Simulation summary

| Compound | Symmetry | Case | Theory | Remark | Result | experimental value |
|---|---|---|---|---|---|---|
| ordered Hf₀.₅Zr₀.₅Ag | P4mm | (110)-oriented surface, t_film = 4.8 Å | hybrid DFT (HSE06) | - | density of states N(E) averaged over approximately EF ± 0.2 eV 0.881 states/eV per atom | - |
| SrAg₆As₂ | P4/mmm | Ag-site In (site 1 of 3), substituted fraction x = 1/24 | MVS | - | density of states N(E) averaged over approximately EF ± 0.4 eV 0.298 states/eV per atom | - |
| Sc₆Fe₃Zn₃B₂C | C2/m | - | DFT (r2SCAN) | - | magnetization M 0.12 μB/atom | - |
| Y3ZnGa3Ge2 | P-62m | (10-10) surface, 12.2 Å film | DFT-LDA | doubtful: it includes the strain energy of another functional's geometry | γ_surf 1.24 J m-2 | - |
| half-Heusler MnPtSn | F4̄3m | - | optB88-vdW | - | density of states N(E) averaged over approximately EF ± 0.4 eV 0.627 states/eV per atom; spin polarization around the Fermi energy -18.52 %; highest spin magnetic moment among all atomic sites 3.685 Bohr magnetons | ordered moment 3.52 μB (cubic half-Heusler, for Mn, 2 K, powder neutron diffraction) |
| TaPd | P4/nmm | Ta-site Sc, substituted fraction x = 1/16 | PET-MAD-S 1.6 (machine-learned potential) | - | substitution energy E_sub -0.42 eV | - |
| RuRhNi₂Cu₈ | I4/mmm | - | DFT (PBEsol) | - | ΔHf 0.11 eV/atom | - |
| Mg₄Pd₃Au | R3̄m | - | DFT (r2SCAN) | - | ΔHf -0.69 eV/atom | - |